First-principles data

O6Ta2V (P4_2/mnm), -1% biaxial strain in the (100) plane
functional: r2SCAN meta-GGA
remark: not the ground state
mean atomic volume: 11.5 Å³/atom
observed: unstrained O6Ta2V (P42/mnm): volume 11.05 Å³/atom (diffraction)

Al3Fe5 (Im-3m), +2% biaxial strain in the (001) plane
functional: HSEsol
mean density of states in a window of roughly ±0.2 eV centred on EF: 0.314 states/eV per atom
spin polarisation of the electronic states near the Fermi level: -27.02 %
largest local magnetic moment (spin contribution): 3.012 μ_B

O5Pb3Si (I4/mcm)
functional: HSE06 hybrid DFT
calculated density: 8.975 g/cm^3
mean nearest-neighbour distance: 2.020 Å
lattice parameter a: 7.029 Å
unit cell dimension c: 10.93 Å
mean first-shell distance at the Pb site: 2.791 Å

Al2As5BGa2 (R3m), -2.4% uniaxial strain along [0001]
functional: HSE06 hybrid DFT
theoretical smallest valence-to-conduction band gap at the same k-point: 0.900 eV
ΔE vs. the undeformed cell: 6.319 meV/atom
uniaxial stress (+ tensile, − compressive): -4.080 GPa

Ga4S2SeTe, 2D slab, +1.5% uniaxial strain along a shortest lattice vector
functional: HSE06+D3(BJ)
theoretical energy band gap: 2.45 eV

Ga2Ge2Te7 (C2/m), on the lattice of Sc2Ge2Te7
functional: DFT (PBEsol)
mean density of states in a window of roughly ±0.4 eV centred on EF: 0.573 states/eV per atom

In3O7V (R3m), +2% biaxial strain in the (0001) plane
functional: DFT (PBEsol)
theoretical energy band gap: 2.51 eV

Ba3CaO10Ti4 (I4/mmm)
functional: r2SCAN meta-GGA
mean atomic volume: 14.0 Å³/atom